{"compound": "HfSn2GeN4", "space_group": "Cm", "method": "CAM-B3LYP", "calculated smallest direct gap [eV]": 5.140}
{"compound": "Ga4Ge2TeSe", "space_group": "I-4", "method": "HSEsol+SOC", "highest zone-centre vibration of the computed cell [cm⁻¹]": 301.7, "energy of mixing from Ga2GeTe and Ga2GeSe in the I-42d structure [meV/atom]": 8.809}
{"compound": "fluorite-type PtAl2", "space_group": "Fm-3m", "method": "HSE06", "energy of formation [eV/atom]": -1.01, "measured": "formation enthalpy -252 kJ/mol (quoted from the de Boer and Pretorius compilations)"}
{"compound": "Ag2SnSeTe2", "space_group": "Cmc21", "method": "PBEsol", "volume [Å³/atom]": 30.5}